{"compound": "MoReS2Te2", "space_group": "No. 156", "system": "biaxially strained by +1.6% in the (0001) plane", "method": "LDA", "calculated bandgap [eV]": 0.00}
{"compound": "Ni (nickel)", "space_group": "No. 225", "method": "r²SCAN", "mean density of states in a window of roughly ±0.2 eV centred on E_F [states/eV per atom]": 1.228, "average electron speed at the Fermi level [10⁵ m/s]": 3.569, "spin polarization near the Fermi level [%]": -76.89, "maximum local spin moment [μ_B]": 0.814, "expt.": "ordered moment 0.6 μB (for Ni, reduced to saturation at 0 K)"}
{"compound": "WHfO5", "space_group": "No. 38", "method": "GGA-PBEsol", "density ρ [g/cm³]": 7.480, "mean distance to the closest neighbouring atom [Å]": 1.909, "lattice parameter a [Å]": 3.841, "cell length b [Å]": 3.844, "c-axis lattice parameter [Å]": 13.30, "⟨d⟩ from the Hf site to its 5 NNs [Å]": 2.026}
{"compound": "BP (boron phosphide)", "space_group": "No. 225", "method": "BLYP", "remark": "doubtful: it includes the strain energy of another functional's geometry", "ΔH_f [eV per atom]": 0.85, "expt.": "BP (F-43m): formation enthalpy -115 kJ/mol, or -0.598 eV per atom (give or take 0.024, from β-rhombohedral boron and white phosphorus, at 298 K, by fluorine combustion calorimetry)"}
{"compound": "wurtzite cadmium telluride", "space_group": "No. 186", "method": "HSE06@PBE", "calculated bandgap [eV]": 1.50, "expt.": "CdTe (P63mc): band gap 1.47 eV (film, UV-Vis absorption)"}
{"compound": "CrAgCsF6", "space_group": "No. 74", "method": "PBE+U", "lattice parameter a [Å]": 7.677, "cell length b [Å]": 7.757, "c-axis lattice parameter [Å]": 10.73}
{"compound": "Hf2GeO6", "space_group": "No. 164", "system": "in the Hf2ZrO6 lattice", "method": "GGA-PBEsol", "direction-averaged hole mass m_h (harmonic mean) [mₑ]": 0.946}
{"compound": "VHfO4", "space_group": "No. 7", "system": "biaxially strained by +0.75% in the (010) plane", "method": "SevenNet-0 (machine-learned potential)", "strain-induced change in total energy [meV atom⁻¹]": 0.849, "⟨σ_∥⟩ (tension positive) [GPa]": 1.688}
{"compound": "inverse perovskite InTi3C", "method": "GGA-PBEsol", "average volume per atom [Å³/atom]": 14.8}
{"compound": "Au6Cs4S5", "space_group": "No. 157", "system": "-1.5% strain along [11-20], no Poisson relaxation", "method": "GGA-PBEsol", "mean distance to the closest neighbouring atom [Å]": 2.613, "shortest bond length from Cs to its first coordination sphere [Å]": 3.447, "distance from cesium to the furthest atom in its first coordination sphere [Å]": 4.407}
{"compound": "C", "space_group": "Fd-3m", "system": "-0.5% biaxial strain in the (111) plane", "method": "HSE06@PBE", "calculated bandgap [eV]": 5.29, "expt.": "unstrained C (diamond, Fd-3m): band gap 5.47 eV"}
{"compound": "Cd5S4Se", "space_group": "R3m", "method": "GGA-PBE", "electron effective mass [mₑ]": 0.11}
{"compound": "InKBr2", "space_group": "No. 164", "method": "PET-MAD-S 1.6 (machine-learned potential)", "C44 [GPa]": 11.37}
{"compound": "SnGeSe2", "system": "isolated sheet", "method": "HSE06", "remark": "doubtful: the k-points may have missed a band edge, or a crossing of bands", "IP [eV]": 4.38}
{"compound": "GaInSr", "space_group": "No. 62", "method": "MACE-MPA-0 (machine-learned potential)", "lowest optical-branch frequency at the BZ center (negative for an imaginary mode) [cm^-1]": 47.68}
{"compound": "C15 Cu2Mg", "method": "PW91", "mean density of states in a window of roughly ±0.2 eV centred on E_F [states/eV per atom]": 0.410}
{"compound": "MnCd3Te4", "space_group": "No. 25", "system": "biaxially strained by +3% in the (001) plane", "method": "B3LYP", "total magnetic moment per atom [Bohr magnetons per atom]": 0.00}
{"compound": "rock-salt ytterbium monosulfide", "method": "r2SCAN0", "calculated E_g (direct) [eV]": 1.964}
{"compound": "ScInN2", "space_group": "P4/mmm", "system": "at 3 GPa", "method": "LDA", "calculated bandgap [eV]": 0.58}
{"compound": "Ga3Sc2Sb5", "space_group": "Imm2", "method": "GGA-PBEsol", "ΔH_f [eV per atom]": -0.15}
{"compound": "ZnHgS2", "space_group": "No. 3", "system": "+2.4% axial strain in the [001] direction", "method": "HSE06@PBE", "calculated bandgap [eV]": 1.17}
{"compound": "NbTiGe2", "space_group": "No. 65", "system": "shear strain of +3.6% between the [010] and [001] directions", "method": "PET-OMat-S (machine-learned potential)", "strain-induced change in total energy [meV atom⁻¹]": 1.370, "stress in shear [GPa]": 0.682}
{"compound": "half-Heusler YNiBi", "space_group": "F-43m", "method": "vdW-DF2", "remark": "without LO-TO splitting", "ω_max(Γ) [cm^-1]": 158}
{"compound": "TiF2Br2", "space_group": "No. 65", "system": "biaxially strained by +0.8% in the (010) plane", "method": "optB88-vdW", "average volume per atom [Å³/atom]": 24.7}